At the HISS level, hexagonal NbMnAl [P6_3/mmc, hexagonal] (lattice fixed to that of NbMnGa) shows a magnetization M of 0.88 μB per atom.

According to HSEsol, tetragonal Fe2PtAl3 [P4/mmm, tetragonal] (uniaxially strained by +1% along [100]) has a density of states within about 0.2 eV of the Fermi energy of 0.250 states/eV per atom and a highest spin magnetic moment among all atomic sites of 0.027 Bohr magnetons.

At the PET-OMat-S (machine-learned potential) level, Sc2S3 [Fddd] (at 1.5 GPa) shows a cell volume per atom of 21.0 Å³/atom.

According to SCAN+rVV10, cubic NaVN2 [Fd-3m, cubic] has a calculated min. direct gap of 0.809 eV.

According to SevenNet-l3i5 (machine-learned potential), Mg2CdSnSe4 [Pmmm] has a cell volume per atom of 23.5 Å³/atom.

At the HSE06 hybrid DFT level, Sr6Ca6SnSi5 [P-6] shows a calculated band gap of 0.37 eV.

At the r2SCAN meta-GGA level, CdInPS [R3m] shows a cell volume per atom of 25.6 Å³/atom.

At the HSE06 hybrid DFT level, orthorhombic CrAsSe [Pca2_1, orthorhombic] (parallel (FM) spin order) shows a calculated band gap of 1.73 eV.

Experimentally, ZnSiO3 (C2/c) has a volume of 11.05 Å³/atom (diffraction). According to mBEEF, rhombohedral ZnSiO3 [R3c, rhombohedral] has a cell volume per atom of 8.4 Å³/atom.

According to HSE06 hybrid DFT, NbPd2 [Immm] (-1.2% biaxial strain in the (001) plane) has a density of states within about 0.2 eV of the Fermi energy of 0.477 states/eV per atom, an avg. Fermi velocity vF of 6.926 10⁵ m/s, an energy difference ΔE with respect to the unstrained lattice of 5.238 meV per atom and a mean in-plane stress (negative in compression) of -4.592 GPa.

At the DFT (PBEsol) level, tetragonal Ba2Co3Sb2O2 [I4/mmm, tetragonal] shows a formation energy per atom of -1.05 eV/atom.

According to DFT (PBEsol), cubic MgNbFeAl [F-43m, cubic] (lattice fixed to that of MgNbRuAl) has an avg. NN distance rNN of 2.708 Å and a Fe-site bond length averaged over the 8 nearest neighbours of 2.708 Å.

At the SCAN level, trigonal Mg3Cd2HgSe6 [P3m1, trigonal] (external pressure of 4 GPa) shows a calculated min. direct gap of 1.220 eV.

Experimentally, unstrained Sb2S3 (Pnma) has a band gap of 1.62 eV. According to sX-LDA, stibnite Sb2S3 [Pnma] (+0.75% uniaxial strain along [001]) has a calculated band gap of 1.50 eV.

According to PET-OMat-S (machine-learned potential), monoclinic Ag4CuNiSn2 [Pm, monoclinic] (uniaxially strained by +0.5% along [100]) has a cell volume per atom of 17.6 Å³/atom.

According to DFT (PBEsol), Al3In2N5 [Immm] has a directional harmonic mean hole mass ⟨1/mh*⟩⁻¹ of 0.580 m₀.

According to OFR2, triclinic C12H11Cl3CoN6 [P-1, triclinic] (external pressure of 2 GPa) has a magnetization M of 0.09 μB per atom.

At the r2SCAN meta-GGA level, rhombohedral NbMoRuCo3 [R3m, rhombohedral] shows a cell volume per atom of 13.3 Å³/atom.

At the RPA@r2SCAN level, tetragonal Ta3Nb2Rh [P4/mmm, tetragonal] shows a formation energy per atom of -0.18 eV/atom.

At the DFT (PBEsol) level, monoclinic La5YSb6 [C2/m, monoclinic] shows a density of states within about 0.4 eV of the Fermi energy of 0.210 states/eV per atom.

At the GFN1-xTB (tight binding) level, tetragonal Zr3Se2 [I4/mmm, tetragonal] (external pressure of 4.5 GPa) shows a cell volume per atom of 22.4 Å³/atom.

According to PET-MAD-S 1.6 (machine-learned potential), Ge2SnS2Te [P3m1] has a bulk modulus of 28 GPa.

According to MS-B86bl, FeAg2Al3Ga3 [P-62m] has a density of states within about 0.2 eV of the Fermi energy of 0.569 states/eV per atom.

At the HSE06 hybrid DFT level, CsRb2ReO4 [P-421m] (remark: doubtful: it includes the strain energy of another functional's geometry) shows a ΔE relative to the I-4 configuration of -2.934 meV per atom.

According to HSE06 hybrid DFT, Li2MgBr4 [Cmmm] (remark: doubtful) has a directional harmonic mean hole mass ⟨1/mh*⟩⁻¹ of 0.990 m₀.

According to DFT (PBEsol), rhombohedral MnPd2Al4 [R-3m, rhombohedral] has a magnetization M of 0.27 μB per atom.

At the DFT (PBEsol) level, monoclinic Fr3YLu2S6 [C2/m, monoclinic] (external pressure of 4 GPa) shows a directional harmonic mean hole mass ⟨1/mh*⟩⁻¹ of 0.466 m₀.

According to r2SCAN meta-GGA, V2GaSi [P63/mmc] has a density of states within about 0.2 eV of the Fermi energy of 0.844 states/eV per atom.

At the EAM (force field) level, Mo3Co3Cu [R3m] shows an isotropic shear modulus μ (Hill approximation) of 32.02 GPa, a modulus of elasticity (Hill average) of 88.71 GPa, an elastic tensor component C11 of 189.9 GPa, an elastic tensor component C12 of 94.67 GPa, an elastic tensor component C13 of 86.26 GPa and an elastic tensor component C33 of 250.9 GPa.

At the HSE06+BSE level, rhombohedral MgGa2HfO6 [R3, rhombohedral] shows an optical transition energy (median) of 9.394 eV.

At the HISS level, cubic TaAs [Fm-3m, cubic] shows a density of states within about 0.2 eV of the Fermi energy of 0.630 states/eV per atom and an avg. Fermi velocity vF of 7.633 10⁵ m/s.

According to r2SCAN meta-GGA, tetragonal K2PbF2I4 [I4/mmm, tetragonal] has a directional harmonic mean hole mass ⟨1/mh*⟩⁻¹ of 0.798 m₀.